Pb3HgSnS5 (I4mm) by PBEsol -> calculated density 7.502 g/cm³, mean nearest-neighbour (NN) spacing 2.755 angstrom, a 4.122 angstrom, cell length c 28.70 angstrom, average distance from the Hg site to its 6 nearest neighbors 2.831 angstrom
HgSnNAs (P3m1) by PBE -> calculated density 7.239 g/cm³, mean nearest-neighbour (NN) spacing 2.295 angstrom, a 4.012 angstrom, cell length c 6.716 angstrom, mean distance between the Sn site and its first-shell neighbors 2.076 angstrom
WGePt (I4mm) by PBE -> calculated density 15.50 g/cm³, mean nearest-neighbour (NN) spacing 2.624 angstrom, a 3.499 angstrom, cell length c 7.900 angstrom, average distance from the Pt site to its 10 nearest neighbors 2.769 angstrom
beta-In2Se3 (R-3m) by PBE+D3(BJ) -> calculated density 6.220 g/cm³, mean nearest-neighbour (NN) spacing 2.721 angstrom, a 3.978 angstrom, cell length c 27.26 angstrom, average distance from the In site to its 6 nearest neighbors 2.806 angstrom; vs measured: a = 4.025, c = 28.762 Å (α (rhombohedral, R)); In2Se3 (orthorhombic): density 5.67 g/cm³
LiBeP (P4/nmm) by PBE -> calculated density 2.000 g/cm³, mean nearest-neighbour (NN) spacing 2.344 angstrom, a 3.605 angstrom, cell length c 5.994 angstrom, average distance from the P site to its 4 nearest neighbors 2.228 angstrom; vs measured: density 1.98 g/cm³ (anti-PbFCl type), a = 3.617, c = 6.032 Å
YC6 (P6_3/mmc) by PBEsol -> calculated density 3.782 g/cm³, mean nearest-neighbour (NN) spacing 1.609 angstrom, a 4.326 angstrom, cell length c 8.723 angstrom, average distance from the Y site to its 12 nearest neighbors 2.614 angstrom
AgHP2O6 (R32) by PBEsol -> calculated density 5.580 g/cm³, mean nearest-neighbour (NN) spacing 1.766 angstrom, a 4.741 angstrom, cell length c 12.24 angstrom, average distance from the Ag site to its 3 nearest neighbors 2.078 angstrom
CdZnTe2 (P-4m2) by PBEsol -> calculated density 5.806 g/cm³, mean nearest-neighbour (NN) spacing 2.685 angstrom, a 4.426 angstrom, cell length c 6.323 angstrom, average distance from the Te site to its 4 nearest neighbors 2.721 angstrom
GeTi3O8 (P312) by r2SCAN -> calculated density 2.071 g/cm³, mean nearest-neighbour (NN) spacing 1.774 angstrom, cell length c 19.06 angstrom, average distance from the Ti site to its 4 nearest neighbors 1.804 angstrom
PtAgPb (Imma) by LDA -> calculated density 14.74 g/cm³, a 5.532 angstrom, average distance from the Ag site to its 12 nearest neighbors 2.971 angstrom
BaMgCd2O4 (P4/mmm) by PBEsol -> calculated density 6.134 g/cm³, mean nearest-neighbour (NN) spacing 2.287 angstrom, a 4.289 angstrom, cell length c 6.628 angstrom, average distance from the Mg site to its 8 nearest neighbors 2.594 angstrom
Ga4Te2SeS (P3m1) by PBE+D3(BJ) (remark: doubtful) -> calculated density 5.057 g/cm³
ferroelectric orthorhombic ZrO2 by LDA -> calculated density 6.197 g/cm³; vs measured: ZrO2 (α, P21/c): density 5.68 g/cm³
NaLiFe2Bi2 (P4mm) by PBEsol -> calculated density 7.237 g/cm³, mean nearest-neighbour (NN) spacing 2.775 angstrom, a 3.813 angstrom, cell length c 8.830 angstrom, average distance from the Bi site to its 4 nearest neighbors 2.700 angstrom
ScNO4 (I4_1/amd) by PBEsol -> calculated density 3.587 g/cm³, mean nearest-neighbour (NN) spacing 1.501 angstrom, a 6.525 angstrom, cell length c 5.347 angstrom, average distance from the N site to its 4 nearest neighbors 1.378 angstrom
Li2CaSiO4 (P3_121) by PBEsol -> calculated density 2.857 g/cm³, mean nearest-neighbour (NN) spacing 1.801 angstrom, a 4.932 angstrom, cell length c 12.09 angstrom, average distance from the Ca site to its 10 nearest neighbors 2.583 angstrom
InGa4ScN6 (Cm) by PBEsol -> calculated density 5.813 g/cm³, mean nearest-neighbour (NN) spacing 1.971 angstrom, a 12.04 angstrom, cell parameter along the b axis 3.285 angstrom, cell length c 7.787 angstrom, β angle of the conventional unit cell 104.1 degrees
TaWCo (P3m1) by PBE -> calculated density 15.31 g/cm³, mean nearest-neighbour (NN) spacing 2.650 angstrom, a 2.801 angstrom, cell length c 6.763 angstrom, average distance from the Co site to its 12 nearest neighbors 2.733 angstrom
Cu2GaN2I (I-4m2) by PBE -> calculated density 6.866 g/cm³, mean nearest-neighbour (NN) spacing 2.191 angstrom, a 3.907 angstrom, average distance from the Ga site to its 4 nearest neighbors 2.070 angstrom
In2CrF4 (I4/mmm) by r2SCAN -> calculated density 4.847 g/cm³, mean nearest-neighbour (NN) spacing 2.235 angstrom, a 4.041 angstrom, cell length c 15.01 angstrom, average distance from the Cr site to its 6 nearest neighbors 1.995 angstrom
MnTi2O4 (Fd-3m), uniaxial strain ε = +1% along [001] by PBEsol -> calculated density 4.693 g/cm³, mean nearest-neighbour (NN) spacing 1.994 angstrom, shortest Mn nearest-neighbour distance 1.977 angstrom, maximum first-shell bond length around manganese 1.977 angstrom, mean ε_trans -0.410 %; vs measured: unstrained MnTi2O4 (spinel, Fd-3m): density 4.37 g/cm³ (pycnometry)
SnGePb3 (Cm) by PBEsol -> calculated density 7.585 g/cm³, mean nearest-neighbour (NN) spacing 2.752 angstrom, a 15.33 angstrom, cell parameter along the b axis 4.646 angstrom, cell length c 11.41 angstrom, β angle of the conventional unit cell 118.9 degrees
rock-salt RbCl (Fm-3m) by PBEsol -> calculated density 2.866 g/cm³, mean nearest-neighbour (NN) spacing 3.272 angstrom, a 6.544 angstrom, average distance from the Rb site to its 6 nearest neighbors 3.272 angstrom; vs measured: density 2.797 g/cm³ (rock salt, 300 K, X-ray density), a = 6.581 Å (diffraction)
CuIn2 (R3m) by PBE -> calculated density 7.541 g/cm³, mean nearest-neighbour (NN) spacing 2.765 angstrom, a 3.376 angstrom, cell length c 19.62 angstrom, average distance from the Cu site to its 6 nearest neighbors 2.766 angstrom
MgAl4SnN6 (Cm) by PBEsol -> calculated density 4.035 g/cm³, mean nearest-neighbour (NN) spacing 1.913 angstrom, a 5.567 angstrom, cell parameter along the b axis 9.655 angstrom, cell length c 5.130 angstrom, β angle of the conventional unit cell 90.11 degrees
ZrSi2NbN4 (Cmmm) by PBEsol -> calculated density 5.797 g/cm³, mean nearest-neighbour (NN) spacing 2.178 angstrom, a 6.168 angstrom, cell parameter along the b axis 8.862 angstrom, cell length c 3.106 angstrom, average distance from the Si site to its 6 nearest neighbors 2.198 angstrom
wurtzite MgSe by PBE -> calculated density 3.187 g/cm³, mean nearest-neighbour (NN) spacing 2.593 angstrom, a 4.255 angstrom, cell length c 6.862 angstrom, average distance from the Se site to its 4 nearest neighbors 2.595 angstrom; vs measured: a = 4.145, c = 6.723 Å (hexagonal); MgSe (rock salt, Fm-3m): density 4.21 g/cm³
Ba3AsBi (P6_3/mmc) by PBE -> calculated density 5.222 g/cm³, mean nearest-neighbour (NN) spacing 3.307 angstrom, a 8.255 angstrom, cell length c 7.499 angstrom, average distance from the As site to its 6 nearest neighbors 3.102 angstrom
V4FeS8 (F-43m) by r2SCAN -> calculated density 3.695 g/cm³, mean nearest-neighbour (NN) spacing 2.301 angstrom, a 9.753 angstrom, average distance from the Fe site to its 4 nearest neighbors 2.275 angstrom
ScInGeO (R-3m) by r2SCAN -> calculated density 5.518 g/cm³, mean nearest-neighbour (NN) spacing 2.339 angstrom, a 3.894 angstrom, cell length c 34.16 angstrom, mean distance between the In site and its first-shell neighbors 2.112 angstrom
HfZrNb2O8 (Pmm2) by PBEsol -> calculated density 7.607 g/cm³, mean nearest-neighbour (NN) spacing 2.051 angstrom, a 3.547 angstrom, cell parameter along the b axis 3.547 angstrom, cell length c 10.12 angstrom, average distance from the Nb site to its 4 nearest neighbors 2.040 angstrom
SrCaZrTiO6 (P-42_1m) by LDA -> calculated density 5.029 g/cm³, mean nearest-neighbour (NN) spacing 2.068 angstrom, a 5.480 angstrom, cell length c 7.977 angstrom